Calculated properties

Ag2Ni3NbO8 in R-3m by PBE+U -> net spin moment 0.21 Bohr magnetons per atom
HfZrRuN₃ in P2₁/m by revTPSS (remark: doubtful: it includes the strain energy of another functional's geometry) -> E_form -1.12 eV/atom
WMoO₆ in P2₁/m by PBE -> calculated band gap Eg 1.27 eV
cubic perovskite YAlO3 in Pm-3m by PBEsol -> hole effective mass (harmonic mean over directions) 0.728 m_e, polycrystalline shear modulus in the Voigt-Reuss-Hill approximation 146.9 GPa, Hill-averaged Young's modulus 358.6 GPa, elastic constant C11 401.2 GPa, elastic constant C12 120.2 GPa
SnGeSSe in R3m by PBE -> E_form -0.32 eV/atom
HfTaSnS₆ in P3m1, under 4 GPa pressure by PBE -> average DOS within approximately ±0.2 eV of the Fermi level 0.246 states/eV per atom
In₄N₃P in P-43m by PBEsol -> E_form 0.08 eV/atom
NaLaZr₂O₆ in Amm2 by PBEsol -> hole effective mass (harmonic mean over directions) 1.436 m_e
Al₃N₂P in P3m1 by LDA -> E_form -1.04 eV/atom
lanthanum copper oxysulfide in P4/nmm by HSE06 -> calculated smallest direct gap 2.994 eV; vs experiment: band gap = 3.1 eV (ZrCuSiAs type, direct)
NbWSn₂S₈ in P3m1, under 6 GPa pressure by PBE (remark: doubtful) -> average DOS within approximately ±0.4 eV of the Fermi level 0.265 states/eV per atom
Cu₂InGaO₄ in P-3m1 by r2SCAN -> average volume per atom 12.3 Å³/atom
RbMn₃F₁₀ in Pmma by PBE+U -> E_form -2.79 eV/atom
NbCoTe₂, sheet, under an in-plane biaxial strain of -1% by PBE -> E_vac − EF 4.26 eV
β-tungsten monoboride in Cmcm, under 10 GPa pressure by r2SCAN -> average volume per atom 10.1 Å³/atom; vs experiment: WB (I41/amd) at ambient pressure: volume = 10.27 Å³/atom (diffraction)
FeB5Si4 in R3m by PBE -> largest single-site spin moment (m_max) 1.470 μ_B
ZnSbAsO in P4/nmm, under 3 GPa pressure by r2SCAN+D4 -> calculated band gap Eg 0.00 eV
Au₃Sb₄Sn₂ in P-3m1 by PET-OMat-S (machine-learned potential) -> wavenumber of the lowest-lying optical phonon at the Brillouin zone centre (negative if imaginary) 27.13 cm⁻¹
Li2ScAlO4 in P-3m1 by PBE -> average volume per atom 11.4 Å³/atom
RuPdGe₂ in Pmn2₁ by RPBE -> E_form -0.35 eV/atom
arsenic(III) iodide in R-3, +1% [1-100] uniaxial strain by rev-vdW-DF2 (remark: doubtful) -> CBM effective mass 0.47 m_e
PbZnSSe in Amm2 by rev-vdW-DF2 -> lattice parameter a 3.661 Å, b 3.659 Å, lattice parameter c 14.02 Å, crystallographic density Dx 6.782 g/cm3, average distance from each atom to its closest neighbor 2.629 Å
VNbAs₂Cl₂ in P2/m, +1% isotropic strain within the (010) plane by PBEsol (remark: doubtful: the average over energy may be far from the value at the Fermi level itself, and can even change the other way) -> average DOS within approximately ±0.4 eV of the Fermi level 0.441 states/eV per atom
Au₅Ag in P2/m, -1.2% isotropic strain within the (001) plane by PBE -> average DOS within approximately ±0.2 eV of the Fermi level 0.282 states/eV per atom, average in-plane normal stress (+ tensile, − compressive) -1.724 GPa
AuGa₃ in Amm2 by PBEsol -> largest Ga–ligand distance in the first coordination shell 3.055 Å
AgFeTaO₄ in P4₃22 by PBE+U -> largest single-site spin moment (m_max) 3.740 μ_B
BiAlO₃ in R3m by r2SCAN -> CBM effective mass 0.32 m_e
CaSn₂ZnO₄ in P4mm by r2SCAN -> CBM effective mass 0.70 m_e
Mn₂NiAuSb₂ in R3m, under 6 GPa pressure by PBEsol -> lattice parameter a 4.205 Å, lattice parameter c 21.02 Å, crystallographic density Dx 9.425 g/cm3, average distance from each atom to its closest neighbor 2.506 Å, shortest Mn–X distance (X in the first shell) 2.431 Å, largest Mn–ligand distance in the first coordination shell 2.932 Å
SrSc₂TiO₆ in R32 by LAK -> E_form -3.40 eV/atom
CrMn₂Sn in Fm-3m, cell parameters taken from WMn₂Sn by LDA (remark: doubtful) -> average DOS within approximately ±0.2 eV of the Fermi level 1.295 states/eV per atom, mean Fermi speed 1.554 10⁵ m/s, largest single-site spin moment (m_max) 1.957 μ_B
GeV₃C₃Sn in Pmm2 by rSCAN -> calculated band gap Eg 0.00 eV